DFT results

crystal, space group, system, theory, calculated lowest direct bandgap [eV], measured
TiAsCl, P3m1, "freestanding sheet, 3 layers", rev-vdW-DF2, 0.799, -
Cs2PdI6, I4/mmm, -, GGA-PBE, 0.756, -
Li₂SnN₂ (11-20), P-3m1, 4.9 Å film, r²SCAN, 0.768, -
Ge5SiAsP5, Cm, "sheet, 2 layers", HSE06@PBE, 1.566, -
4H-SiC, P63mc, "(10-10) surface, 8.0 Å film, hydrogen-capped", PBE0@PBE, 4.434, "bulk SiC (3C, F-43m): smallest direct gap 6.0 eV (298 K)"
Pb₅SSe₄ (110), I4/mmm, 9.1 Å film, PW91, 0.768, -
Si₃C₅, Cm, "freestanding sheet, 1 layer", GLLB-SC, 1.624, -
2H-ScCuO₂, P6₃/mmc, -, HSEsol, 3.704, "ScCuO2 (3-layer polytype, R-3m): optical gap 3.88 eV (powder, UV-vis absorption spectra)"